With DFT (LDA), we obtain for ordered ZrS₀.₅SeTe₀.₅ (space group Cm) a calculated bandgap energy of 0.00 eV.
Calculations on LuBiTi₂O₆ (space group P4/mmm) (at 4 GPa) with DFT (LDA) yield a volume change of -1.900 %.
Calculations on zinc blende Si₀.₅Ge₀.₅ (space group F4̄3m) (-2.25% biaxial strain in (001), no Poisson relaxation) with PET-OMAD-S (machine-learned potential) (remark: without LO-TO splitting) yield a highest Γ-point phonon frequency of 426 cm-1. Experimentally, Si0.5Ge0.5 (diamond-type random alloy, Fd-3m) has a highest zone-centre phonon of 490 cm⁻¹ (film, 300 K, Raman scattering).
Calculations on AlB₃N₄ (space group P4̄m2) (under biaxial strain of +1.5% in the (110) plane) with SCAN yield an effective mass of electrons of 0.46 mₑ.
Calculations on MoAg (space group Cmmm) (-3% uniaxial strain along [100]) with PET-OMAD-S (machine-learned potential) yield a V/N of 15.7 Å3/atom.
With PBE+D3(BJ)+SOC, we obtain for CsI (caesium iodide) (space group Fm3̄m) (under biaxial strain of +3% in the (001) plane) (remark: without LO-TO splitting) a highest Γ-point phonon frequency of 70 cm-1. In experiments on unstrained CsI (Pm-3m), the highest zone-centre phonon is 63.7 cm⁻¹ (give or take 1.7).
With DFT-r2SCAN, we obtain for NaMgF3 (space group Pnma) an E_f of -3.51 eV atom⁻¹. When NaMgF3 (Pnma) is measured, the formation enthalpy is -1702 kJ/mol (powder, 298 K, precipitation calorimetry).
Calculations on gamma-TiCu (space group P4/nmm) with DFT-PBEsol yield a density of states N(E) averaged over approximately EF ± 0.2 eV of 0.600 states/eV per atom and a mean Fermi speed of 3.948 10⁵ m/s.
Calculations on Fe₂Mn₂O₇ (space group Fdd2) with PBE+U yield a largest atomic spin magnetic moment of 4.130 Bohr magnetons.
Calculations on InNbC₂ (space group P6₃mc) with DFT-PBEsol yield a unit-cell parameter a of 3.535 Å, a c-axis lattice parameter of 11.27 Å, a ρ_calc of 6.311 g/cm³ and an average distance from each atom to its closest neighbor of 2.050 Å.
With DFT-PBEsol, we obtain for CaMg₉Co₂ (space group P6/mmm) (uniaxially strained by +0.8% along [11̄00]) a density of states N(E) averaged over approximately EF ± 0.4 eV of 0.717 states/eV per atom, a ΔE vs. the undeformed cell of 0.181 meV/atom and a uniaxial stress (+ tensile, − compressive) of 0.282 GPa.
Calculations on PbMgSeTe (space group R3m) with r2SCAN+rVV10+SOC yield an effective mass of electrons of 0.34 mₑ.
With DFT-r2SCAN, we obtain for Na₂ZnHfO₄ (space group C2/m) (shear strain of +3.6% between the [010] and [100] directions) (remark: without LO-TO splitting) a highest Γ-point phonon frequency of 621 cm-1.
Calculations on Ru₂CoNi (space group P6̄m2) with DFT-PBEsol yield a ρ_calc of 11.12 g/cm³, an average distance from each atom to its closest neighbor of 2.511 Å, a unit-cell parameter a of 2.611 Å and a mean distance d_avg of the 12 nearest atoms from the Ru site of 2.567 Å.
With revTPSS, we obtain for HfZrTi2S8 (space group Cmm2) a calculated lowest direct bandgap of 0.235 eV.
With DFT-PBE, we obtain for LaRhO₃ (lanthanum rhodium oxide) (space group R3̄c) a V/N of 12.6 Å3/atom. Measurements on LaRhO3 (Pnma) find a volume of 12.43 Å³/atom (294 K, diffraction).
Calculations on NaBaNbBiO₆ (space group F4̄3m) (at 12 GPa) with DFT-PBE yield a V/N of 14.1 Å3/atom.
Calculations on CrPO5 (space group P4/n) (on the lattice of MoPO5) with vdW-DF-cx yield a net spin moment of 0.14 μB per atom.
With DFT-PBEsol, we obtain for AlTaO4 (space group Pbcn) (+0.5% biaxial strain in the (001) plane) an effective mass of electrons of 0.87 mₑ.
Calculations on Hg₆SSe₅ (space group R3) with optB88-vdW yield an E_f of -0.30 eV atom⁻¹.
Calculations on WMo2S6 (space group Cm) (-0.75% uniaxial strain along [010]) with MACE-MPA-0+D3(BJ) (machine-learned potential) yield a ΔE vs. the undeformed cell of 0.887 meV/atom and a uniaxial stress (+ tensile, − compressive) of -2.154 GPa.
With DFT-PBE, we obtain for LiBaBi (space group P6̄2m) (uniaxially strained by +2% along [0001]) an average transverse strain of -0.638 %.
Calculations on HfWO5 (space group Pmn21) (-1% biaxial strain in the (010) plane) with DFT-PBE yield a calculated bandgap energy of 0.88 eV.
With optB88-vdW, we obtain for WMoO4 (space group P-6m2) a min. optical phonon freq. at Γ (imag. as negative) of 29.87 cm-1.
Calculations on Al2H (space group R-3m) with PET-OMAD-S (machine-learned potential) yield a V/N of 11.6 Å3/atom.
Calculations on MgZnSi2O6 (space group R3) with DFT (LDA) yield a c13 of 100.4 GPa, a c33 of 352.9 GPa, a c44 of 73.00 GPa, a Poisson's ratio (Hill) of 0.286, a polycrystalline longitudinal elastic wave velocity vl of 8.904 km s⁻¹ and a transverse wave speed cT in a polycrystalline solid of 4.878 km s⁻¹.
With SevenNet-0 (machine-learned potential), we obtain for NbMoCo₆ (space group P6̄m2) a bulk modulus B0 of 235 GPa.
With DFT-PBEsol, we obtain for Hf₂ZrTi₃N₆ (space group Cm) a minimum first-shell coordination distance d_min of Ti of 2.053 Å and a distance from Ti to its farthest first-shell neighbor of 2.297 Å.
With LAK, we obtain for Ti₂TaPd₃Ge₃ (space group Amm2) a density of states N(E) averaged over approximately EF ± 0.2 eV of 0.449 states/eV per atom.
Calculations on Cr2Nb4Si5 (space group Ibam) with DFT-PBE yield a net spin moment of 0.06 μB per atom.
Calculations on NbZrTi2O8 (space group P-4m2) with DFT-PBEsol (remark: doubtful) yield a density of states N(E) averaged over approximately EF ± 0.4 eV of 0.349 states/eV per atom and a spin polarization near the Fermi level of 59.06 %.
Calculations on In₂AlPAs₂ (space group Imm2) (shear strain of +3% between the [010] and [001] directions) with TASK yield a mh* (harmonic average over directions) of 0.238 mₑ.